Computed values

formula  symmetry  system  experiment  theory  remark  result
MgPb2SSe2  No. 164  -  -  LDA  -  heat of formation -0.78 eV per atom
trigonal Se  P3221  -1.2% biaxial strain in the (0001) plane  unstrained Se (P3221): smallest direct gap = 1.95 eV (at an unstated temperature)  LDA (VWN)  -  calculated lowest direct band-gap energy E_dir 0.291 eV
CuGeO2  -  sheet  -  LDA  doubtful  average DOS within approximately ±0.2 eV of the Fermi level 0.215 states/eV per atom
BaSrTi2O6  No. 6  pressurized to 4 GPa  -  PBE  -  maximum first-shell Ba–neighbour separation r_max 2.939 Å; (V − V0)/V0 -3.292 %